{"compound": "ordered Cd0.5Zn0.5S", "space_group": "P-4m2", "method": "PET-OMat-S+D3(BJ) (machine-learned potential)", "atomic volume [Å3/atom]": 22.2}
{"compound": "wurtzite cadmium sulphide", "system": "substitutional P impurity at the S site, under +0.75% of biaxial strain in the (0001) plane, 1 in 18", "method": "DFT-LDA", "energy of substitution [eV]": 2.64}
{"compound": "EuIn2Bi2", "space_group": "P-3m1", "method": "DFT (PBEsol)", "atomic volume [Å3/atom]": 31.7}
{"compound": "ζ-Fe2N-type ditungsten carbide", "method": "r²SCAN+SOC", "remark": "doubtful: it includes the strain energy of another functional's geometry", "formation enthalpy [eV per atom]": -0.02, "lab value": "W2C (phase not stated): formation enthalpy = -6.3 kcal/mol (298 K, combustion calorimetry)"}
{"compound": "gallium scandium oxide (GaScO3)", "space_group": "C2/m", "method": "SevenNet-l3i5 (machine-learned potential)", "atomic volume [Å3/atom]": 12.2}
{"compound": "ordered Hf0.125Zr0.125Ti0.75O2", "space_group": "Pmmm", "method": "GFN1-xTB (tight binding)", "remark": "doubtful", "average electron effective mass [m_e]": 2.07}
{"compound": "O3SSc4Se2", "space_group": "C2", "system": "(100) facet, 4.4 Å film", "method": "MACE-MPA-0 (machine-learned potential)", "surface energy γ [J/m^2]": 0.27}
{"compound": "aluminum monoselenide", "space_group": "C2/m", "system": "2D form, 2 layers", "method": "PBEsol+D3(BJ)", "electron affinity (EA) [eV]": 3.45}
{"compound": "zinc-blende gallium nitride", "space_group": "F-43m", "method": "DFT (PBE)", "atomic volume [Å3/atom]": 11.8, "lab value": "GaN (P63mc): volume = 11.52 Å³/atom (diffraction)"}
{"compound": "Mn2FeNi intermetallic", "space_group": "P4mm", "method": "MEAM (force field)", "bulk modulus K [GPa]": 153}
{"compound": "wurtzite magnesium telluride", "system": "neutral Mg vacancy, 36-atom cell, Te-rich", "method": "DFT (PBE)", "formation energy E_f [eV]": 2.21}
{"compound": "TiMoS2Se2", "space_group": "P3m1", "method": "r²SCAN+D3(BJ)", "DOS within ~0.4 eV of E_F [states/eV per atom]": 0.264}